Simulation summary

r2SCAN meta-GGA predicts that HfN4Zr3 [C2/m, no. 12] (uniaxially strained by -1% along [100]) has a length of lattice vector a of 10.62 angstrom, a b-axis lattice constant of 3.235 angstrom, a unit cell dimension c of 5.619 angstrom, a ρ_calc of 8.882 g/cc, an average nearest-neighbor distance of 2.252 angstrom and a shortest Zr nearest-neighbour distance of 2.281 angstrom. GGA-PBEsol gives O3SnZr [Pm-3m, no. 221] a length of lattice vector a of 4.121 angstrom, a ρ_calc of 6.121 g/cc and an average nearest-neighbor distance of 2.231 angstrom. GGA-PBEsol gives lithium aluminum disulfide (LiAlS2) [P3m1, no. 156] (biaxial ε∥ = +1.5%, (0001) plane) a length of lattice vector a of 3.810 angstrom, a unit cell dimension c of 6.312 angstrom, a ρ_calc of 2.052 g/cc, an average nearest-neighbor distance of 2.239 angstrom, a shortest S nearest-neighbour distance of 2.133 angstrom and a distance from sulfur to the furthest atom in its first coordination sphere of 2.573 angstrom. GGA-PBE predicts that PbSrHfSnO6 [Pmmm] has a length of lattice vector a of 4.157 angstrom, a b-axis lattice constant of 5.828 angstrom, a unit cell dimension c of 5.838 angstrom, a ρ_calc of 8.077 g/cc, an average nearest-neighbor distance of 2.233 angstrom and a shortest O nearest-neighbour distance of 2.056 angstrom. GGA-PBE gives Co3SiTb2 [P63/mmc, no. 194] a length of lattice vector a of 5.255 angstrom and a unit cell dimension c of 7.714 angstrom. GGA-PBEsol predicts that AlGa2O6Sc [R3, no. 146] (biaxial ε∥ = -1%, (0001) plane) has a length of lattice vector a of 4.989 angstrom, a unit cell dimension c of 13.52 angstrom, a ρ_calc of 5.253 g/cc, an average nearest-neighbor distance of 1.914 angstrom, a shortest Al nearest-neighbour distance of 1.882 angstrom and a distance from aluminum to the furthest atom in its first coordination sphere of 1.978 angstrom. GGA-PBEsol predicts that Al3In2N8Sc3 [C2/m, no. 12] (C2/m-ordered, unlike-pair fraction 33%) has a length of lattice vector a of 9.772 angstrom, a b-axis lattice constant of 4.433 angstrom, a unit cell dimension c of 8.712 angstrom, a ρ_calc of 5.473 g/cc, an average nearest-neighbor distance of 2.106 angstrom and a β angle of the conventional unit cell of 116.3 deg. GGA-PBEsol gives MoN2V [P-3m1, no. 164] a length of lattice vector a of 2.783 angstrom, a unit cell dimension c of 5.449 angstrom, a ρ_calc of 7.949 g/cc and an average nearest-neighbor distance of 2.084 angstrom. GGA-PBE gives Al4As3Sb [Pmm2, no. 25] a length of lattice vector a of 4.143 angstrom, a b-axis lattice constant of 8.295 angstrom, a unit cell dimension c of 5.842 angstrom, a ρ_calc of 3.759 g/cc, an average nearest-neighbor distance of 2.510 angstrom and a shortest Sb nearest-neighbour distance of 2.638 angstrom. In experiments on Cl9In5 (R-3c) at ambient pressure, a = 12.343, c = 17.831 Å (diffraction). GGA-PBEsol predicts that Cl9In5 [R-3c, no. 167] (external pressure of 1.5 GPa) has a length of lattice vector a of 11.99 angstrom, a unit cell dimension c of 16.77 angstrom, a ρ_calc of 4.260 g/cc, an average nearest-neighbor distance of 2.643 angstrom, a shortest In nearest-neighbour distance of 2.417 angstrom and a distance from indium to the furthest atom in its first coordination sphere of 3.348 angstrom. r2SCAN meta-GGA predicts that HfO5W [Pmn21, no. 31] (uniaxially strained by -0.5% along [001]) has a length of lattice vector a of 3.844 angstrom, a b-axis lattice constant of 3.930 angstrom, a unit cell dimension c of 13.14 angstrom, a ρ_calc of 7.401 g/cc, an average nearest-neighbor distance of 1.887 angstrom and a shortest W nearest-neighbour distance of 1.764 angstrom. GGA-PBEsol predicts that MoO6W [Amm2, no. 38] (biaxial ε∥ = +2%, (001) plane) has a length of lattice vector a of 7.540 angstrom, a b-axis lattice constant of 5.597 angstrom, a unit cell dimension c of 5.416 angstrom, a ρ_calc of 5.461 g/cc, an average nearest-neighbor distance of 1.800 angstrom and a shortest Mo nearest-neighbour distance of 1.741 angstrom. GGA-PBEsol predicts that HfN2Zr [C2/m, no. 12] (biaxial ε∥ = +0.8%, (010) plane) has a length of lattice vector a of 10.69 angstrom, a b-axis lattice constant of 3.176 angstrom, a unit cell dimension c of 5.598 angstrom, a ρ_calc of 10.57 g/cc, an average nearest-neighbor distance of 2.249 angstrom and a shortest Zr nearest-neighbour distance of 2.272 angstrom. GGA-PBEsol gives Cr3Hf2N6Zr [Amm2, no. 38] (external pressure of 4 GPa) a length of lattice vector a of 4.344 angstrom, a b-axis lattice constant of 4.346 angstrom, a unit cell dimension c of 12.86 angstrom, a ρ_calc of 9.414 g/cc, an average nearest-neighbor distance of 2.071 angstrom and a shortest Zr nearest-neighbour distance of 2.174 angstrom. PBE+U gives Co17EuNd [R3m, no. 160] a length of lattice vector a of 8.376 angstrom and a unit cell dimension c of 12.17 angstrom. GGA-PBE predicts that VMo2Si6 [Fmmm] (+1.5% biaxial strain in the (100) plane) has a length of lattice vector a of 4.500 angstrom, a b-axis lattice constant of 7.973 angstrom, a unit cell dimension c of 13.75 angstrom, a ρ_calc of 5.539 g/cc, an average nearest-neighbor distance of 2.606 angstrom and a shortest V nearest-neighbour distance of 2.609 angstrom. GGA-PBEsol predicts that Al3EuGa [I-4m2, no. 119] (biaxial ε∥ = +1%, (001) plane) has a length of lattice vector a of 4.356 angstrom, a unit cell dimension c of 10.83 angstrom, a ρ_calc of 4.891 g/cc, an average nearest-neighbor distance of 2.717 angstrom, a shortest Al nearest-neighbour distance of 2.512 angstrom and a distance from aluminum to the furthest atom in its first coordination sphere of 2.617 angstrom. r2SCAN meta-GGA gives AsIn2P [Cm, no. 8] a length of lattice vector a of 18.49 angstrom, a b-axis lattice constant of 4.249 angstrom, a unit cell dimension c of 8.500 angstrom, a ρ_calc of 5.143 g/cc, an average nearest-neighbor distance of 2.587 angstrom and a β angle of the conventional unit cell of 103.3 deg. GGA-PBE predicts that MgO6Zn5 [Cm, no. 8] (uniaxially strained by -1.2% along [100]) has a length of lattice vector a of 16.83 angstrom, a b-axis lattice constant of 3.305 angstrom, a unit cell dimension c of 5.288 angstrom, a ρ_calc of 5.049 g/cc, an average nearest-neighbor distance of 1.991 angstrom and a shortest Mg nearest-neighbour distance of 1.978 angstrom. GGA-PBE gives ScBiO3 [R3c] a length of lattice vector a of 5.781 angstrom, a unit cell dimension c of 14.61 angstrom, a ρ_calc of 7.116 g/cc and an average nearest-neighbor distance of 2.111 angstrom. PBE+D3(BJ) predicts that MoS2Se2V [P-6m2, no. 187] (external pressure of 3 GPa) has a length of lattice vector a of 3.175 angstrom, a unit cell dimension c of 11.87 angstrom, a ρ_calc of 5.910 g/cc, an average nearest-neighbor distance of 2.423 angstrom, a shortest Se nearest-neighbour distance of 2.445 angstrom and a distance from selenium to the furthest atom in its first coordination sphere of 2.445 angstrom. GGA-PBEsol gives FeO6Sr2V [P4/mmm, no. 123] a length of lattice vector a of 3.812 angstrom, a unit cell dimension c of 7.600 angstrom, a ρ_calc of 5.685 g/cc, an average nearest-neighbor distance of 2.036 angstrom, a shortest O nearest-neighbour distance of 1.850 angstrom and a distance from oxygen to the furthest atom in its first coordination sphere of 1.950 angstrom. GGA-PBE gives AsAu2O8Sb [C2, no. 5] a length of lattice vector a of 8.233 angstrom, a b-axis lattice constant of 6.885 angstrom, a ρ_calc of 5.566 g/cc, an average nearest-neighbor distance of 1.868 angstrom and a β angle of the conventional unit cell of 96.57 deg. GGA-PBE predicts that a two-dimensional crystal of S3SeSn2 has a length of lattice vector a of 7.484 angstrom, an average nearest-neighbor distance of 2.625 angstrom, a distance between the outermost atomic planes of 3.285 angstrom, a shortest S nearest-neighbour distance of 2.607 angstrom and a distance from sulfur to the furthest atom in its first coordination sphere of 2.613 angstrom. Experimentally, Ca3OSn (Pm-3m) has a = 4.834 Å (diffraction). GGA-PBE predicts that cubic antiperovskite Ca3OSn has a length of lattice vector a of 4.849 angstrom, a ρ_calc of 3.714 g/cc, an average nearest-neighbor distance of 2.625 angstrom, a shortest O nearest-neighbour distance of 2.424 angstrom and a distance from oxygen to the furthest atom in its first coordination sphere of 2.424 angstrom. GGA-PBE predicts that CdO4Zn3 [Cm, no. 8] (external pressure of 8 GPa) has a length of lattice vector a of 12.12 angstrom, a b-axis lattice constant of 3.293 angstrom, a unit cell dimension c of 5.725 angstrom, a ρ_calc of 6.096 g/cc, an average nearest-neighbor distance of 1.988 angstrom and a shortest Zn nearest-neighbour distance of 1.945 angstrom. PBE+D3(BJ) predicts that InGaSeTe [P3m1] has a length of lattice vector a of 4.051 angstrom, a unit cell dimension c of 16.74 angstrom, a ρ_calc of 5.460 g/cc and an average nearest-neighbor distance of 2.641 angstrom. r2SCAN meta-GGA predicts that CrFeNiPt [Pmm2, no. 25] (biaxial ε∥ = +0.75%, (100) plane) has a length of lattice vector a of 2.694 angstrom, a b-axis lattice constant of 3.644 angstrom, a unit cell dimension c of 5.303 angstrom, a ρ_calc of 11.54 g/cc, an average nearest-neighbor distance of 2.529 angstrom and a shortest Fe nearest-neighbour distance of 2.460 angstrom. GGA-PBE predicts that CdO4SnZn [Pmma, no. 51] (biaxial ε∥ = -0.8%, (001) plane) has a length of lattice vector a of 6.218 angstrom, a b-axis lattice constant of 3.280 angstrom, a unit cell dimension c of 9.157 angstrom, a ρ_calc of 6.411 g/cc, an average nearest-neighbor distance of 2.057 angstrom and a shortest Sn nearest-neighbour distance of 2.003 angstrom. GGA-PBEsol gives CdSb2Sn [P3m1, no. 156] a length of lattice vector a of 4.598 angstrom, a unit cell dimension c of 7.469 angstrom, a ρ_calc of 5.764 g/cc, an average nearest-neighbor distance of 2.780 angstrom, a shortest Cd nearest-neighbour distance of 2.723 angstrom and a distance from cadmium to the furthest atom in its first coordination sphere of 2.887 angstrom. GGA-PBEsol predicts that Ge2NbSi4Ta [Pmmm, no. 47] (external pressure of 2.5 GPa) has a length of lattice vector a of 3.543 angstrom, a b-axis lattice constant of 4.505 angstrom, a unit cell dimension c of 7.829 angstrom, a ρ_calc of 7.063 g/cc, an average nearest-neighbor distance of 2.616 angstrom and an average Ge-site bond length (12 nearest neighbors) of 2.860 angstrom. GGA-PBE predicts that SbTe4Y [P-6m2, no. 187] (external pressure of 1.5 GPa) has a length of lattice vector a of 4.283 angstrom, a unit cell dimension c of 12.34 angstrom, a ρ_calc of 6.111 g/cc and an average nearest-neighbor distance of 3.070 angstrom.